Simulation summary

We ran PET-OMAD-S (machine-learned potential) on Hf2ZrTiO8 in Pmm2 (+3% uniaxial strain along [100]) and found that its volume per atom is 13 Å³ per atom.
When CdPbAs2 in P-4m2 (P = 2 GPa) is calculated with PBE, the change in cell volume is -4.205 %.
When WMoSeSTe2 in P3m1 (+4.5% biaxial strain in (0001), no Poisson relaxation) is calculated with rev-vdW-DF2, the average distance from each atom to its closest neighbor is 2.608 angstrom, the minimum first-shell distance around Mo is 2.486 angstrom and the longest Mo bond length in the first coordination shell is 2.753 angstrom.
We ran B3LYP on Sr2HfZrO6 in P4/m and found that its calculated band gap is 5.4 eV.
Experiment gives unstrained NiPS3 (C2/m) an ordered moment of 1.05 μB (for Ni, by neutron diffraction). We ran LDA on nickel phosphorus trisulfide (NiPS3) in C2/m ((001)-plane biaxial strain: +0.5%) and found that its maximum site-projected spin moment is 0.960 μ_B.
We ran PBE on TiSiC2 in P63mc ((0001)-plane biaxial strain: +1.5%) and found that its calculated band gap is 1.0 eV.
When cadmium germanium nitride (CdGeN2) in P3m1 (+3% biaxial strain in (10-10), no Poisson relaxation) is calculated with LDA, the D(E_F) is 0.137 states/eV per atom, the E(ε) − E(0) is 24.27 meV per atom and the average of the two in-plane principal stresses (tension taken as positive) is 8.980 GPa.
Experimentally, unstrained CoTiO3 (R-3) has a volume of 10.31 Å³/atom (diffraction). We ran PBE on cobalt titanate (CoTiO3) in R-3 ((10-10)-plane biaxial strain: +1.5%) and found that its volume per atom is 11 Å³ per atom.
We ran PET-OMAD-S (machine-learned potential) on trigonal magnesium antimonide (remark: without LO-TO splitting) and found that its highest optical phonon frequency at Γ is 243 cm^-1.
We ran PBE0@PBE on Mg2CdZn3Se6 in P3m1 ((11-20)-plane biaxial strain: +1%) and found that its calculated band gap is 2.7 eV.
We ran PBE on V3Mn3Sn2 in Pm (ε_[010] = +2%, uniaxial) (remark: doubtful) and found that its calculated band gap is 0.0 eV.
When ZnSn3O4 in Pmm2 (P = 4.5 GPa) is calculated with r2SCAN (remark: doubtful: the gap is so narrow that the bands may be crossed or inverted), the calculated direct band gap is 1.540 eV.
When Ho2Co2Ag in P4/mbm is calculated with PBE, the lattice parameter along the a axis is 7.017 angstrom and the length of lattice vector c is 3.811 angstrom.
Measurements on unstrained TiO2 (anatase, I41/amd) find an electron mass of 1 m_e (smallest effective mass, slightly oxygen-deficient). We ran PBE on titanium dioxide (TiO2) in Pnma ([100], [010] shear strain component = +1.5%) and found that its average electron effective mass is 2.02 m_0.
When Ag2Li2Ta3NbO12 in R3 is calculated with SevenNet-0 (machine-learned potential), the lowest Γ-point phonon frequency excluding acoustic modes (imaginary reported as negative) is 63.23 cm^-1.
When a 2D form of zirconium nitride bromide (ZrNBr) is calculated with HSE06@PBE, the calculated direct band gap is 3.094 eV.